DFT results

With HSE06, we obtain for monoclinic Cd3Zn2S5 in No. 5 a calculated minimum vertical gap between the valence and conduction bands of 2.52 eV.
Calculations on Cu on Rh(100) (substrate temperature 400 K, deposition rate 3.5 ML/s) with VASP (PBE) yield an adatom diffusion barrier on a flat terrace of 0.561 eV, an energy barrier for descending a step of 0.402 eV, a log₁₀(N_isl/cm⁻²) of 12.82, an exposed seed area fraction after 1 ML of deposition of 8.00 % and an atoms exchanged into the seed of 0.0 %.
Calculations on the (100) face of tetragonal Zn2SiSe4 in No. 82 with r²SCAN+rVV10 yield an ionisation potential from a semi-local functional of 6.34 eV and a semilocal electron affinity χ = E_vac − EC of 4.05 eV.
With r²SCAN+rVV10, we obtain for monoclinic Rh3TiTe6 in No. 12 a calculated bandgap of 0.00 eV.
When LaOI (P4/nmm) is measured, the volume is 26.12 Å³/atom (diffraction). With HSE06+D3, we obtain for tetragonal LaOI in No. 129 a mean atomic volume of 24.7 Å^3/atom.
With PBE, we obtain for hexagonal YMgIn in No. 189 a calculated bandgap of 0.00 eV.
Calculations on tetragonal NiBe2 in No. 139 with PBEsol yield a calculated bandgap of 0.00 eV.
With r²SCAN, we obtain for orthorhombic Gd2Ni2Al in No. 71 a formation energy from the elements of -0.46 eV atom⁻¹.
With VASP (PBEsol with hybrid band edges), we obtain for ZnTe doped to 10^16.8 cm⁻³ with phosphorus, grown at 750 °C in 10^0 bar of hydrogen with the anion chemical potential a fraction 0.15 of the way from the anion-poor to the anion-rich limit, and subsequently annealed at 400 °C a log10 p (cm^-3) of 16.78, a log10 of the compensating charge concentration in cm⁻³ of 13.68 and a dopant supersaturation of -0.833 eV.
Calculations on tetragonal Hf2CoGa8 in No. 123 with BEEF-vdW yield a mean atomic volume of 16.9 Å^3/atom.
Calculations on tetragonal LiMgHf2Ge2 in No. 115 with PBE yield a mean atomic volume of 18.0 Å^3/atom.
Calculations on CsCaP in R-3m with r²SCAN+rVV10 yield a volumetric mass density of 3.09 g/cm3, an energy relative to competing phases of 125 meV atom⁻¹ and a cohesive energy of 3.06 eV atom⁻¹.
With DD-r²SCANH with spin-orbit coupling, we obtain for rhombohedral InGa(BO3)2 in No. 148 a smallest vertical gap relative to the band gap Eg, both from DD-r2SCANH of 0.22 eV.
Calculations on K2CdI2F2 in I4/mmm with rev-vdW-DF2 yield a volumetric mass density of 4.28 g/cm3 and an energy relative to competing phases of 1 meV atom⁻¹.
With golden rule with model ε(q) on k·p from HSE with spin-orbit coupling, exact exchange interpolated by composition, we obtain for In4As3Sb subjected to a strain of −1% a log10 of the direct Auger recombination coefficient for electrons of -25.31 cm⁶/s.
With PBE, we obtain for 90 nm grain size Cu–0.15% Y with Σ5(310) CSL boundaries an Ea of the host metal in the covered GB of 0.986 eV and a segregation energy E_seg of -2.18 eV.
Calculations on AlN: AlN with 1 C and 3 O added, and 1 Al and 2 N removed, in charge state −1, structure c6dff5 with our DFT code (PBEsol) yield an E − E_initial of -2.61 eV.
With DD-RSH-CAM with spin-orbit coupling, we obtain for trigonal CaI2 in No. 164 an offset of the lowest direct gap above the band gap calculated with DD-RSH-CAM of 0.56 eV.
Calculations on strained hBN (ε = (−0.5%, −0.5%)) containing the substitutional defects C_B at (0,1) and C_N at (-1,-1) with r²SCAN Berry phase and orbital centroids yield an excited-to-ground-state difference in static dipole moment (Δμ) of 12.0 D.
With r²SCAN, we obtain for the (100) face of tetragonal LaPdSi3 in No. 107 a r²SCAN barrier height Eb for dissociative chemisorption of gaseous H2 of 0.61 eV, a r2SCAN H2* dissociation barrier of 0.74 eV, a H2 dissociation TS energy (r2SCAN) of 0.61 eV, a r2SCAN molecular adsorption energy of H2 of -0.13 eV and an EFS(H2 dissociation, adjacent fragments, r²SCAN) of 0.01 eV.
With r²SCAN+rVV10, we obtain for hexagonal ThTe2 in No. 189 a mean atomic volume of 31.3 Å^3/atom.
Calculations on monoclinic Cu2Re3Se6 in No. 15 with HSE06 yield a calculated bandgap of 1.49 eV.
Calculations on the (10-12) face of trigonal YAl2Ge2 in No. 164 with PBE yield a surface formation energy of 0.69 J/m2.
With VASP (PBE, half hole), we obtain for F–Si(NH)–O–Si–H dimers at −1% strain a Si 2p chemical shift for the right-hand atom of 1.14 eV.
With r²SCAN+rVV10, we obtain for orthorhombic Mg4AsCl5 in No. 65 a mean atomic volume of 21.2 Å^3/atom.
With r²SCAN, we obtain for hexagonal MgTi3C2 in No. 194 a formation energy from the elements of -0.72 eV atom⁻¹.
With Quantum ESPRESSO (PBE), we obtain for a zb-BN layer (thickness d = 9 µm, doping N = 2 × 10¹⁵ cm⁻³) (remark: an upper limit) a tunneling current density at breakdown (log10) of -20 A/cm².
With our DFT code (r²SCAN), we obtain for the 4H polytype of SiC containing 10^18.8 B dopant atoms/cm³ after growth at 2200 °C in a 10^−1 bar hydrogen ambient with anion share 0.9 (remark: hydrogen from H2 or its compound with the anion, whichever gives it the lower chemical potential) a log10 p (cm^-3) of 18.01, an acceptor ionization energy EA of 0.165 eV and a dopant supersaturation of -0.763 eV.
Calculations on Li2MgGeO4 in Pmn21 (gap: HSE06, wavelength: 589, thickness: 500) with r²SCAN yield a calculated EP at the smallest direct gap of 2.69 eV.
Calculations on tetragonal AlAsO4 in No. 109 with r²SCAN yield a magnetization M of 0.00 μB/atom.
With r²SCAN, we obtain for monoclinic NaLuO2 in No. 12 a donor level depth EC − ED (hydrogenic model) of 34.37 meV, an effective donor Bohr radius aD of 13.8 angstrom and a static dielectric constant for point-charge screening of 15.0.
Calculations on the (110) face of tetragonal Ba2RhTaO6 in No. 123 with r²SCAN yield a workfunction of 4.55 eV.